Formula, Symmetry, Case, Theory, Remark, Formation energy [eV/atom], measured
Hf3ZrCN3, Amm2, -, r2SCAN, -, -1.76, -
SnPtSSe3, Pm, -, PBE, doubtful: it includes the strain energy of another functional's geometry, -0.37, -
MgCd2Zn3O6, R3, -, LDA, doubtful: it includes the strain energy of another functional's geometry, -1.70, -
Ba2AlTaO6, Fm-3m, -, MACE-MPA-0 (machine-learned potential), -, -3.14, -
Ge2Bi2Se5, P-3m1, "nanosheet, layer count 1", rev-vdW-DF2, -, -0.29, -
wurtzite GaSb, P6_3mc, -, PET-OMat-S+D3(BJ) (machine-learned potential), -, -0.08, "GaSb (F-43m): formation enthalpy -41.9 kJ/mol, or -0.217 eV per atom"
TiMoN2, P-6m2, -, r2SCAN, doubtful: it includes the strain energy of another functional's geometry, -1.19, -
Pd5PtGe3, Amm2, -, PBE, -, -0.47, -
Y4AsPSe3, P-6m2, -, PBEsol, -, -1.42, -
In2SeS, R3m, -, PBE+D3(BJ), -, -0.53, -
SnGe, P6_3mc, -, PET-OMAD-S (machine-learned potential), -, 0.04, -
Y4MgZnS8, F-43m, -, r2SCAN, doubtful: it includes the strain energy of another functional's geometry, -2.08, -
Hf2Zr2TiWN6, C2, -, PBE, -, -1.44, -
In2Al2AsPSb2, Pm, -, PBEsol+D3(BJ), doubtful: it includes the strain energy of another functional's geometry, -0.06, -
InGaSe2, P3m1, -, r2SCAN+D3(BJ), doubtful: it includes the strain energy of another functional's geometry, -0.64, -
Mg3Cd2BeZn2S8, Cmm2, -, PET-OMat-S (machine-learned potential), -, -1.01, -
CoNiGeSi, P2_1/m, -, PET-OMat-S (machine-learned potential), -, -0.38, -
SnSiO4, Pc, -, PBEsol, -, -2.08, -
Cd3GeS4, R3m, -, r2SCAN, doubtful: it includes the strain energy of another functional's geometry, -0.58, -
Ca3Hg2, P4/mbm, -, PET-OMAD-S (machine-learned potential), -, -0.52, "formation enthalpy -239 kJ/mol (298 K, Knudsen effusion mass spectrometry)"
Hf5WMo2N8, Pm, -, r2SCAN, -, -1.25, -
TiMnIr2Br12, C2, -, LDA, doubtful: it includes the strain energy of another functional's geometry, -0.92, -
HfTiO4, I4_1/a, -, MS2, doubtful: it includes the strain energy of another functional's geometry, -3.45, "HfTiO4 (orthorhombic alpha-PbO2 type, disordered, Pbcn): formation enthalpy -2034 kJ/mol (powder, 298 K, oxide-melt solution calorimetry with tabulated oxide enthalpies)"
β-Si3N4, -, -, r2SCAN, doubtful: it includes the strain energy of another functional's geometry, -1.33, "formation enthalpy -828 kJ/mol (powder, 298.15 K, fluorine combustion calorimetry)"